DFT results

Within TM, Hf₃S₂Se₂Te₂ in #156 (-0.75% isotropic strain within the (0001) plane) is found to have an electronic density of states near the Fermi level (within about 0.2 eV) of 0.221 states/eV per atom.
Within DFT (LDA), InGaSe₂I₂ in #8 (-1.5% isotropic strain within the (010) plane) is found to have a lowest ω_opt(Γ) (< 0 if imaginary) of 29.91 cm-1.
InGa₃Te₂Se₂ in #160 was studied in DD-r2SCANH+SOC, where its calculated band gap equals 0.94 eV.
Within SCAN+rVV10, SbOCl in P4/nmm is found to have an E_f of -1.31 eV/atom. In experiments on SbOCl (P21/c), the formation enthalpy is -1.292 eV per atom.
Within DFT-HSE06, Mg₃ZnO₄ in #215 (under 16 GPa pressure) is found to have a calculated lowest direct bandgap of 4.852 eV.
Within DFT-PBEsol, CaSnTe₂ in #123 is found to have a B0 of 45 GPa.
Within PBEsol+D3(BJ), MgAlGaSnAs₄ in #82 (under 4 GPa pressure) (remark: without LO-TO splitting) is found to have a highest phonon wavenumber at q = 0 (without LO–TO splitting) of 375 cm-1.
quaternary Heusler CrFeCoGe was studied in DFT-r2SCAN, where its net magnetic moment μ equals 0.75 μB/atom. In the lab, it shows a saturation moment per atom of 0.75 μB (polycrystal, 5 K, M(H) in a PPMS).
Within DFT-r2SCAN, Sc₂SiTe in #166 (+2% isotropic strain within the (101̄0) plane) is found to have a volume of 23.7 A^3/atom.
Zn₂Mg₃Te₅ in #119 was studied in PET-OMAD-S+D3(BJ) (machine-learned potential), where its E_f equals -0.56 eV/atom.
Within DFT-r2SCAN, Ca₂MgPAs in #36 is found to have a B0 of 51 GPa.
Ti₃Au in #123 (-1% isotropic strain within the (001) plane) was studied in DFT-r2SCAN, where its lattice parameter a equals 2.932 angstrom, its c equals 7.880 angstrom, its mass density equals 8.351 g/cm3, its average nearest-neighbor distance equals 2.859 angstrom, its min. Au–1NN distance equals 2.858 angstrom and its maximum first-shell Au–neighbour separation r_max equals 2.932 angstrom.
Within PET-OMat-S (machine-learned potential), CsLuSeTe in #160 is found to have an E_f of -1.50 eV/atom.
Sc₃Y₂GaN₆ in #187 was studied in DFT-PBEsol, where its lowest ω_opt(Γ) (< 0 if imaginary) equals -90.37 cm-1.
Li2BaSrSb2 in P-3m1 was studied in DFT-PBEsol, where its calculated lowest direct bandgap equals 0.843 eV.
RhPtCu₂Te₈ in #12 was studied in DFT-r2SCAN, where its volume equals 25.6 A^3/atom.